Calculated properties

| Crystal | Space group | System | experiment | Functional | Remark | Result |
|---|---|---|---|---|---|---|
| molybdenum | Fm3̄m, cubic | - | - | LDA | - | DOS near EF (about ±0.2 eV) 1.220 states/eV per atom; average band velocity magnitude at EF 5.710 10⁵ m/s |
| uranium monobismuthide | Pm3̄m, cubic | - | UBi (Fm-3m): ordered moment = 3 μB (for U) | HSE | - | DOS near EF (about ±0.2 eV) 0.681 states/eV per atom; degree of spin polarisation around EF 52.04 %; highest spin magnetic moment among all atomic sites 2.825 Bohr magnetons |
| tetragonal TiRh | - | +2% biaxial strain in the (001) plane, other dimensions held | - | AM05 | - | DOS near EF (about ±0.2 eV) 1.334 states/eV per atom; average band velocity magnitude at EF 3.356 10⁵ m/s |
| CoIrNi₄Zn₂C₂ | I4/mmm, tetragonal | - | - | rMS-RPBEl | - | DOS near EF (about ±0.2 eV) 0.603 states/eV per atom |
| CuGePS | R3m, rhombohedral | - | - | LDA | - | DOS near EF (about ±0.2 eV) 0.080 states/eV per atom |
| SbB₂NAs₂ | Imm2, orthorhombic | - | - | vdW-DF-C09 | - | DOS near EF (about ±0.2 eV) 0.234 states/eV per atom |
| antimony selenide | R3̄m, rhombohedral | at 2 GPa | - | SG4 | doubtful | DOS near EF (about ±0.2 eV) 0.423 states/eV per atom |
| ε-NbN | P63/mmc | at 6 GPa | - | SCAN | - | DOS near EF (about ±0.2 eV) 0.509 states/eV per atom |
| SnGeCSi₅ | P222, orthorhombic | +1.5% uniaxial strain along [001] | - | SCAN | - | DOS near EF (about ±0.2 eV) 0.112 states/eV per atom |
| TiNi₂Ga | P4/mmm, tetragonal | on the lattice of TiNi2Al | - | LDA | - | DOS near EF (about ±0.2 eV) 0.848 states/eV per atom; average band velocity magnitude at EF 3.012 10⁵ m/s |
| W₂GeSn₃ | Cm, monoclinic | +4.5% shear strain between [010] and [001] | - | GGA-PBEsol | - | DOS near EF (about ±0.2 eV) 0.308 states/eV per atom; strain energy 15.89 meV/atom; shear stress τ 6.257 GPa |
| Nb₃Ta₂W₃ | Immm, orthorhombic | - | - | optB86b-vdW | - | DOS near EF (about ±0.2 eV) 0.831 states/eV per atom |
| W₃Pt | Pm3̄n, cubic | -1% biaxial strain in the (001) plane | - | vdW-DF-cx | - | DOS near EF (about ±0.2 eV) 0.896 states/eV per atom |
| Co3Ni2Si5 | P4/mmm | - | - | r²SCAN | - | DOS near EF (about ±0.2 eV) 0.362 states/eV per atom; degree of spin polarisation around EF -41.53 %; highest spin magnetic moment among all atomic sites 0.907 Bohr magnetons |
| MnFe₂PdPt₂ | P4mm, tetragonal | - | - | r²SCAN | not the ground state | DOS near EF (about ±0.2 eV) 0.578 states/eV per atom; degree of spin polarisation around EF -55.89 %; Hill-averaged shear modulus GH 79.09 GPa; VRH Young's modulus 208.2 GPa; C11 315.6 GPa; C12 88.95 GPa |
| PbCu₃O₂Se₂ | Fmm2, orthorhombic | - | - | HSE | - | DOS near EF (about ±0.2 eV) 0.184 states/eV per atom |
| Sr2Ag2PSb | P-6m2 | +3% biaxial strain in the (10-10) plane | - | GGA-PBEsol | - | DOS near EF (about ±0.2 eV) 0.057 states/eV per atom; strain energy 12.33 meV/atom; average in-plane stress (σxx + σyy)/2 (tensile > 0) 2.523 GPa |
| ZrNiGe₄ | P4/mmm, tetragonal | - | - | GGA-PBEsol | - | DOS near EF (about ±0.2 eV) 0.443 states/eV per atom |
| MoOs3 | Pmmn | - | - | HSE | - | DOS near EF (about ±0.2 eV) 0.626 states/eV per atom |
| SnPdTe₃Se | P3m1, trigonal | +1.5% biaxial strain in the (0001) plane | - | HSE | - | DOS near EF (about ±0.2 eV) 0.345 states/eV per atom |
| indium arsenide | Fm3̄m, cubic | on the lattice of InSb | - | TM | - | DOS near EF (about ±0.2 eV) 0.725 states/eV per atom; average band velocity magnitude at EF 7.052 10⁵ m/s |
| Co₂NiGa | P4/mmm, tetragonal | - | - | GGA-PBEsol | - | DOS near EF (about ±0.2 eV) 1.293 states/eV per atom; average band velocity magnitude at EF 1.673 10⁵ m/s; degree of spin polarisation around EF -78.71 %; highest spin magnetic moment among all atomic sites 1.391 Bohr magnetons |
| Ru₄IrCo | P3m1, trigonal | - | - | BEEF-vdW | - | DOS near EF (about ±0.2 eV) 0.988 states/eV per atom; degree of spin polarisation around EF -1.90 %; highest spin magnetic moment among all atomic sites 1.492 Bohr magnetons |
| Hf₂CrSi₆ | C222, orthorhombic | - | - | r²SCAN | - | DOS near EF (about ±0.2 eV) 0.297 states/eV per atom |